Computed values

Task: estimate the LAK result for Ba$_{3}$P$_{3}$O$_{10}$Cl (space group Pca2$_{1}$).
Answer: lattice constant a 14.319 Å, lattice constant b 5.636 Å and lattice constant c 14.220 Å
Experiment gives it a = 14.277, b = 5.597, c = 14.159 Å (293 K, diffraction, on the paper's own axes).

Task: estimate the vdW-DF2 result for UO (space group Fm-3m).
Answer: volume 15.9 Å³/atom
As measured, it has a volume of 14.89 Å³/atom (diffraction).

Q: What does HSEsol give for SnNb2O6 (space group C2/c)?
A: The formation energy is -2.50 eV/atom.

Task: estimate the r2SCAN+D4 result for rubidium chlorate (space group R3m).
Answer: volume 17.0 Å³/atom
When RbClO3 (R3m) is measured, the volume is 17.51 Å³/atom (diffraction).

Q: What does PBEsol, Reuss's bound at 300 K, on the crystal relaxed again in that give for Ag (space group Fm-3m)?
A: The bulk modulus is 110 GPa.
In the lab, it shows a bulk modulus of 105 GPa.

Task: estimate the PBE0 result for pyrite-type manganese ditelluride (space group Pa$\bar{3}$).
Answer: lattice constant a 6.990 Å
Measurements on MnTe2 (Pa-3) find a = 6.95 Å (C2 (pyrite type), diffraction).

Q: What does HSE06 give for calcium tantalum oxynitride (space group Pmc2$_{1}$)?
A: The volume is 12.2 Å³/atom.

Task: estimate the PBE+D3 result for cesium tetrachlorocuprate (space group Pnma).
Answer: volume 32.7 Å³/atom
When it is measured, the volume is 32.86 Å³/atom (diffraction).

Task: estimate the r2SCAN0 result for tetragonal strontium molybdate (remark: without LO-TO splitting).
Answer: highest zone-center phonon frequency 952 cm-1
Experimentally, it has a highest zone-centre phonon of 887 cm⁻¹ (powder, Raman).

Task: estimate the r2SCAN+D3 result for vacancy-ordered double perovskite cesium hexabromostannate.
Answer: volume 35.4 Å³/atom

Task: estimate the HSE06 result for AlB2-type tantalum diboride (space group P6/mmm).
Answer: volume 9.0 Å³/atom
When it is measured, the volume is 8.98 Å³/atom (diffraction).

Q: What does revPBE give for orthorhombic copper zinc silicon sulfide?
A: The formation energy is -0.50 eV/atom.